First-principles data

gas-phase reaction [GaMeCl2]2 → 2 GaMeCl2 by a collision-limit estimate on CCSD(T)//PBE0-D3(BJ) (remark: not checked against measurements) => upper-bound log10 k(p→∞) at 200 °C, with k in s⁻¹ 8.1, upper-bound log10 k(p→∞) at 300 °C, with k in s⁻¹ 10.0, upper-bound log10 k(p→∞) at 400 °C, with k in s⁻¹ 11.3
clean GaN(000-1)-(2×2) surface with Ga adatoms, reaction HCl(g) → Cl* + H* (dissociative adsorption; Cl goes to the Ga adatom and H to the N rest atom) at an adatom and the nearest rest atom (bare Ga and bare N), cell cross-section 1.05 nm² parallel to the surface by HSE06-D3(BJ)//r2SCAN+rVV10 (remark: not checked against measurements) => reaction energy ΔE, separated reactants → product -4.13 eV
amorphous 1:1:2 indium-gallium-zinc oxide, Zn atom (neighbours O at 1.90, 1.91 and 2.01 Å; nearest metal Ga at 2.84 Å; 1.97 Å from the defect) at an O vacancy (charge +1; the missing O was bonded to 1 Ga and 2 Zn; nearest metals Ga at 1.8 Å, Zn at 2.0 Å, Zn at 2.4 Å, Zn at 3.5 Å and Zn at 3.7 Å) by DFT-r2SCAN (remark: a learned potential made the glass; this form is never the stable one in HSE06) => Ns↑ − Ns↓ in the atom's PAW sphere 0.017 electrons, α minus β p-electron population in the atom's PAW sphere 0.031 electrons, on-site d spin population (PAW sphere) 0.020 electrons
clean Cu(111) surface, S atom (bonded to 2 H, and to Cu of the surface) of intact adsorbed H2S, surface concentration Γ = 1.14 nm⁻² by RPBE ΔSCF on r2SCAN+rVV10 geometries (remark: not checked against measurements) => S 2p3/2 binding energy shift relative to S bonded to 2 H in gas-phase H2S, with the work function of the adsorbate-free surface added -1.61 eV
amorphous sp²-BN, one Xe atom, in the ring of 7 B and 7 N forming one cell's limiting constriction, whose centre lies 0.94 Å from the nearest atom of the undistorted network, shortest contact 2.58 Å for Xe···N by r2SCAN+rVV10 (remark: not checked against measurements; the glass is a bond-switching model; bonds of the glass change) => permeation barrier (highest point on the lowest-barrier path through the glass, relative to the free gas) 7.59 eV, diffusion barrier (highest point on the lowest-barrier path through the glass, relative to the lowest-energy site) 8.04 eV, ZPE-corrected minus uncorrected permeation barrier 0.02 eV
gas-phase electron-impact dissociative ionization e + NBr2 → NBr⁺ + Br + 2e by B2GP-PLYP-D3(BJ)//ωB97X-D3(BJ) (remark: not checked against measurements; spin-contaminated) => thermodynamic threshold energy at 0 K 12.12 eV
HfZrO4 in Cmmm, interstitial Zn by DFT-HSE06 (remark: a lower state may be missing; a less sure level; a charge may not be stable; this method missed its lab check on levels) => full width at half maximum of the emission band at 300 K for hole capture at charge +1 0.67 eV
niobium chloride NbCl5 in C2/m, No. 12 by optB88-vdW//rev-vdW-DF2 (remark: not checked against measurements; has imaginary modes) => heat of formation -1.53 eV/atom [measured: formation enthalpy -797.7 kJ/mol (at 298 K)]
fragmentation of adsorbed Nb(CO)4 into Nb(CO)3 and CO adspecies on Si-terminated NbSi2(10-12) by harmonic transition-state theory on r2SCAN+rVV10//rev-vdW-DF2 (remark: the same calculation in rev-vdW-DF2 missed its lab check on barriers; the surface itself rearranges) => log10 of the forward rate constant in s⁻¹ at 200 °C 7.0, log10 of the forward rate constant in s⁻¹ at 300 °C 8.2, log10 of the forward rate constant in s⁻¹ at 400 °C 9.1
InCl3/Si(100)-p(2×2), clean surface with buckled dimers, non-dissociative adsorption, θ = 0.85 nm⁻² by r2SCAN+rVV10 (remark: partly dissociated, with a bond stretched by over 18%; at best metastable, as a reacted form is lower in r2SCAN+rVV10) => change in vacuum level on adsorption 0.61 eV
gaseous Ti(C5Me5)(OMe)2, name: dimethoxo(pentamethylcyclopentadienyl)titanium by r2SCAN-D4//ωB97X-D3(BJ) (remark: not checked against measurements) => first vertical ionization energy 5.79 eV, ionization energy (adiabatic) 5.71 eV
elementary step Mo(OH)F4* + H* → MoF4* + H2O* on Mo(110) by harmonic transition-state theory on r2SCAN+rVV10//rev-vdW-DF2 (remark: the same calculation in rev-vdW-DF2 missed its lab check on barriers; a lower path, on which other bonds change too, may exist; a lower minimum than the products' lies just after the saddle) => base-10 logarithm of the per-site reverse rate constant in s⁻¹ at 300 °C and unit coverages 4.6
an isolated pair of neutral Sn and Os atoms, lowest electronic state found, head-on collision, by centre-of-mass energy by scalar-relativistic Hartree-Fock (remark: not checked against measurements; lacks spin-orbit coupling, which matters here) => classical turning point at 1 eV 2.151 Å, classical turning point at 3 eV 2.026 Å, classical turning point at 10 eV 1.813 Å, classical turning point at 30 eV 1.561 Å, classical turning point at 100 eV 1.261 Å
wurtzite-type GaN with zinc substituted on 16.7% and tin on 16.7% of the cation sites, zero stress, single Ga32Zn8Sn8N48 SQS, monodomain state by DFT (LDA) (remark: not checked against measurements; the gap is narrow, which makes responses unsure) => piezoelectric stress coefficient e33 0.97 C/m2, piezoelectric stress coefficient e31 -0.52 C/m2, piezoelectric stress coefficient e15 -0.35 C/m2, piezoelectric modulus e31,f of a laterally clamped film -0.80 C/m2
gas-phase dissociative ionization e⁻ + SeCl(NHMe) → Se(NHMe) + Cl⁺ + 2 e⁻ by CCSD(T)//ωB97X-D3(BJ) (remark: not checked against measurements) => thermodynamic threshold energy at 0 K 15.46 eV
otherwise hydrogen-covered germanium (110) surface, reaction SnH3* → SnH* + H2(g) (elimination from an adsorbed fragment; the group's H leaves with one of its own H atoms) at two bonded surface atoms (Ge-SnH3 and Ge-H), cell cross-section 1.36 nm² parallel to the surface by transition-state theory on ωB97M-V//r2SCAN+rVV10 (remark: not checked against measurements; a higher saddle may lie on the way; the surface rearranged as it relaxed) => log10 k (k in s⁻¹) at 300 °C -1.2, log10 k (k in s⁻¹) at 400 °C 1.0, log10 k (k in s⁻¹) at 500 °C 2.5
oxygen interstitial (O_i) in amorphous Ga2O3, site whose q = 0 relaxed structure is a peroxide, Ga–O distances 1.95 and 2.01 Å to one O and 2.02 and 2.13 Å to its partner, n-type limit with EF at the CBM, ½O2 reservoir by DD-PBE0 (remark: a learned potential made the glass; not checked against measurements, and a related check on crystals missed; one site in one model) => E_form, charge state 0 1.32 eV, E_form, charge state -2 -2.73 eV
Pbcn ZrO2 (111) slab in vacuum (5 cation layers), 5.0 x 5.6 x 5.2 Å reference cell for hkl, uncovered surfaces by r2SCAN+rVV10 (remark: not checked against measurements; the Pbcn crystal isn't quite a minimum; it may have no barrier to the lower form; only metastable) => mean interplanar spacing of cation planes 1 and 2 over both film surfaces, indexed from each surface inwards 3.045 Å, mean interplanar spacing of cation planes 2 and 3 over both film surfaces, indexed from each surface inwards 3.050 Å
unimolecular gas-phase decomposition of the rearranged RhS2 monocation to RhS + S⁺ by ωB97M-V//ωB97X-D3(BJ) (remark: not checked against measurements; unsure, as CCSD(T) disagrees; a ground state's spin is unsure) => 0 K dissociation energy 6.57 eV
rhodium silicide Rh2Si in Pnma, No. 62, Rh on the Si site (Rh_Si) by DFT-r2SCAN => defect relaxation volume (192-site supercell) 4.2 Å³, minimum interatomic distance between the defect atom and Rh 2.46 Å, Δr(Rh), displacement of the defect atom from the site centre 0.18 Å, Bader charge of the Rh defect atom -0.02 e
bond scission in adsorbed SiFI2 yielding SiI2* + F* on the Si/Ti-terminated (131) plane of the C54 polymorph of TiSi2 (Miller indices for a < b < c) by r2SCAN+rVV10//rev-vdW-DF2 (remark: not checked against measurements) => surface reaction energy ΔE, each adsorbate in its own cell -0.05 eV
In-Ga-O in the amorphous phase (In:Ga at. ratio 1:2), O atom (bonded to 1 In and 2 Ga at 1.84 to 2.19 Å), undefected host, quenched structure no. 2 by DFT-r2SCAN (remark: such values missed their lab check; a learned potential made the glass) => C_Q(¹⁷O) 4.97 MHz, asymmetry parameter of the nuclear quadrupole interaction 0.61
α-As2Te3 in C2/m, No. 12, Mg interstitial defect (Mg_i) by DFT-HSE06 (remark: the guest may have taken a host atom's site) => closest magnesium–arsenic distance, charge state 0 2.58 Å
iridium telluride IrTe2 in C2, No. 5, at the r2SCAN equilibrium geometry, lattice constants ordered b < a < c by PBEsol + Boltzmann transport with a constant mean free path (remark: not checked against measurements; without dispersion, so weakly bound layers or chains may lie too far apart) => transverse orbital magnetoresistance Δρ/ρ at Bλ = 100 T nm (averaged over three axes) 4.0 %, transverse orbital magnetoresistance Δρ/ρ at Bλ = 1000 T nm (averaged over three axes) 150 %, orbital Δρ/ρ (B ∥ I, three-axis average, Bℓ = 100 T nm) 2.4 %, orbital Δρ/ρ (B ∥ I, three-axis average, Bℓ = 1000 T nm) 41 %
NH2 adsorbed on Rh(111) precovered with 1.3 (Cp) per nm², 1.57 nm² cell by optB88-vdW//rev-vdW-DF2 (remark: the same calculation in rev-vdW-DF2 missed its lab check on clean surfaces; the clean surface's cell may differ in width) => change in adsorbate binding energy from the clean surface (positive = weakened, negative = strengthened) 0.08 eV
Ni in Fm-3m, N trapped at a vacancy, ferromagnetic, N next to 5 Ni, including the vacancy's formation, N taken from N2 gas by PBEsol on rescaled RPBE geometries (remark: not checked against measurements) => dissolution energy neglecting zero-point vibrations 1.64 eV, E_sol incl. RPBE ZPE 1.66 eV
the reaction MoNCl2* → MoCl2* + N* on Mo/N-terminated β-Mo2N(001) by harmonic transition-state theory on rev-vdW-DF2 (remark: this method missed its lab check on barriers; the saddle has no imaginary mode on a rigid slab; an earlier saddle may be higher) => log10 of the forward rate constant in s⁻¹ at 200 °C 0.2, log10 of the forward rate constant in s⁻¹ at 300 °C 2.5, log10 of the forward rate constant in s⁻¹ at 400 °C 4.1, base-10 logarithm of the per-site reverse rate constant in s⁻¹ at 300 °C and unit coverages 1.3
OH-terminated m-HfO2(-111) (terminal OH: 2.3 nm⁻², bridging OH: 2.3 nm⁻²), I atom (bonded to C, and to Hf of the surface) of intact adsorbed EtI, surface concentration Γ = 0.76 nm⁻² by r2SCAN on r2SCAN+rVV10 geometries => ground-state Bader charge of I -0.02 e, Bader charge of I with the core hole (hole charge included) 0.44 e, ΔN_Bader of the adsorbate (core-hole state minus ground state, overestimates charge transfer) 0.16
clean Ru(0001) surface, reaction [C2H3O2]* + HfCl4 → Cl* + [C2H3O2]HfCl3* at a full inhibitor layer of acetic acid (bound by AcOH → C2H3O2* + ½ H2; 7.6 per nm²), cell footprint 1.57 nm² by rev-vdW-DF2//r2SCAN+rVV10 (remark: not checked against measurements; a chelated product may be lower; a product has no bond to the surface, and might desorb) => reaction energy from the separated reactants to the adsorbed products -0.74 eV
the reaction Ti(CH3CH(CH2)CH3)CpCl2* → Ti(CH3C(CH2)CH3)CpCl2* + H* on Al-terminated γ-TiAl(110) by optB88-vdW//rev-vdW-DF2 (remark: the same calculation in rev-vdW-DF2 missed its lab check; the barrier may be too low, as DFT didn't follow the whole path; the barrier may be far too high, as the path may not begin at the reactant's lowest pose) => activation barrier relative to the adsorbed reactant 0.90 eV
gas-phase GaCl2(NH2) fragmentation yielding GaCl2 and NH2 by r2SCAN-D4//ωB97X-D3(BJ) (remark: not checked against measurements) => BDE(0 K) 3.46 eV
dissociation of GaOI into GaO and I in the gas phase by B2GP-PLYP-D3(BJ)//ωB97X-D3(BJ) (remark: not checked against measurements) => BDE(0 K) 2.83 eV